Simulation summary

- tetragonal InTe, (100) plane strained biaxially by -1.6%: BEEF-vdW calculated direct gap Eg,dir 0.206 eV [lab value: unstrained InTe (I4/mcm): band gap 0.22 eV (polycrystal, optical absorption)]
- t-HfO2: HISS calculated direct gap Eg,dir 7.241 eV [lab value: HfO2 (monoclinic, P21/c): smallest direct gap 5.61 eV (powder, 300 K, diffuse reflectance)]
- RbAu2PSe4 [I222], +1.5% biaxial strain in the (001) plane: DD-r2SCANH+SOC calculated direct gap Eg,dir 2.767 eV
- SrZrN2 [I-42d], P = 4.5 GPa: r2SCAN-L calculated direct gap Eg,dir 2.835 eV
- ilmenite-type ZnGeO3, sheared by +4.5% between the [1-100] and [0001] axes: HSE06 calculated direct gap Eg,dir 4.596 eV, ΔE vs. the undeformed cell 2.015 meV atom⁻¹, shear stress component 1.421 GPa
- InBN2 [R3m]: HSE06 calculated direct gap Eg,dir 2.051 eV, orientationally averaged effective hole mass (harmonic average) 0.441 m0
- ordered Rb1.5K0.5CuSb [Pm], [100] axis strained uniaxially by -3.6%: DD-RSH-CAM calculated direct gap Eg,dir 2.059 eV
- C10H8BCl2N2 [P-1], P = 4 GPa: HSE06+D3 calculated direct gap Eg,dir 0.527 eV
- Rb2LiAuH6 [I4/mmm]: HSE12 calculated direct gap Eg,dir 4.208 eV, orientationally averaged effective hole mass (harmonic average) 0.851 m0
- roquesite (CuInS2), [100] axis strained uniaxially by +1%: HSE06 calculated direct gap Eg,dir 1.196 eV [lab value: unstrained CuInS2 (I-42d): band gap 1.53 eV (bulk)]
- C5H5NO3S [P21/c]: HSE03 calculated direct gap Eg,dir 4.071 eV
- NaAg3HfTe4 [P-43m]: HSE06 calculated direct gap Eg,dir 2.964 eV
- AgGaS2 [P3m1], [11-20] axis strained uniaxially by -1.5%: LDA calculated direct gap Eg,dir 0.962 eV [lab value: unstrained AgGaS2 (chalcopyrite, I-42d): band gap 2.55 eV]
- NiSiS [Pca21], on the lattice of PtSiS: HSE06 calculated direct gap Eg,dir 1.166 eV, orientationally averaged effective hole mass (harmonic average) 0.372 m0
- rhombohedral Al4C3 [R-3m]: LC-ωPBE calculated direct gap Eg,dir 8.059 eV
- Zr2Hf2PtSe10 [P3m1]: vdW-DF-C09 calculated direct gap Eg,dir 0.938 eV
- RbLiWO4 [P63], in the RbLiCrO4 lattice: HSE06 calculated direct gap Eg,dir 6.496 eV, shear modulus (VRH average) 6.00 GPa, Young's modulus (Voigt–Reuss–Hill average) 17.21 GPa, elastic modulus C11 51.62 GPa, elastic modulus C12 39.41 GPa, elastic modulus C13 34.18 GPa
- 8H-ZnS [P63mc], started as P63mc: HSE06 calculated direct gap Eg,dir 3.311 eV [lab value: band gap 3.83 eV (8H)]
- NaIn3As2Se2 [P-4m2], on the lattice of CuIn3As2Se2: r2SCAN calculated direct gap Eg,dir 1.031 eV
- ordered BaSe0.5Te0.5 [P4/nmm]: DD-PBE0 calculated direct gap Eg,dir 2.519 eV
- In6TaVO8 [Pmm2], biaxially strained by +1.6% in the (001) plane, cell otherwise fixed: HSE06 calculated direct gap Eg,dir 2.432 eV, ΔE vs. the undeformed cell 1.822 meV atom⁻¹, average of the two in-plane principal stresses (tension taken as positive) 1.173 GPa
- InSeBr [P3m1]: WC calculated direct gap Eg,dir 1.671 eV
- HfSnO4 [P-4m2], P = 12 GPa: HSE06 calculated direct gap Eg,dir 3.822 eV
- CO2 [R-3c], P = 3 GPa: DSH calculated direct gap Eg,dir 12.06 eV